- LuBeGe(0001) surface (P-6m2): r2SCAN meta-GGA surface energy 2.00 J/m²
- KCo2P2 (I4/mmm): linear response in r2SCAN electron-phonon coupling λ 0.19
- NbRuSi (Ima2): r2SCAN meta-GGA net magnetic moment 0.00 μB per atom
- Y2BC2 (I4/mmm): DFT (PBEsol) net magnetic moment 0.00 μB per atom
- NiSn (P6/mmm): r2SCAN meta-GGA density 8.63 g/cm³, energy above competing phases 38 meV/atom, cohesive energy 4.09 eV/atom, states at Fermi level 0.62 per eV per atom
- Mn3Co20B6 (Fm-3m): r2SCAN meta-GGA net magnetic moment 1.30 μB per atom [observed: Mn3Co20B6 (alloy, Fm-3m): saturation moment per atom 0.6931 μB (6 K, SQUID magnetometry)]
- Zr5Sn4 (P6_3/mcm): r2SCAN+rVV10 width of the hyperbolic range of photon energy 0.00 eV, chroma C* 5, lightness L* 74, redness a* 4, yellowness b* 3, least plasma energy over polarisations 2.31 eV
- BiInSe (Pnma): r2SCAN+rVV10 bulk modulus 29 GPa
- chalcopyrite copper aluminum diselenide: Boltzmann equation in r2SCAN+rVV10 share of the lattice thermal conductivity that is tunnelling between modes at 300 K by the Boltzmann equation in r2SCAN 1.86 %, ratio of the best direction's lattice thermal conductivity to the worst's at 300 K by the Boltzmann equation in r2SCAN 1.05, lattice thermal conductivity in its worst direction at 300 K by the Boltzmann equation in r2SCAN 6.07 W/(m K), mean width of the phonons, as a share of their frequency, at 300 K by the Boltzmann equation in r2SCAN 1.56 %, mean lattice thermal conductivity in r2SCAN with dispersion forces at 300 K 6.17 W/(m K)
- Mn6RuRh (P4/mmm), j: 0.58, double counting: fixed, bands: r2scan, kelvin: 600: r2SCAN+DMFT at 600 K with J = 0.58 eV and a fixed double counting, paramagnetic, with an assumed rate for phonons paramagnet's resistivity at 600 K by DMFT 42 μΩ cm
- Fe3Ni13 (Im-3m): r2SCAN+DMFT at 600 K with a fixed double counting, paramagnetic, with an assumed rate for phonons (remark: sensitive to the assumed scattering) Seebeck coefficient at 600 K by DMFT 31.3 μV/K
- AgAlTeS (I2_12_12_1): HSE06 hybrid DFT volume 25.9 Å³ per atom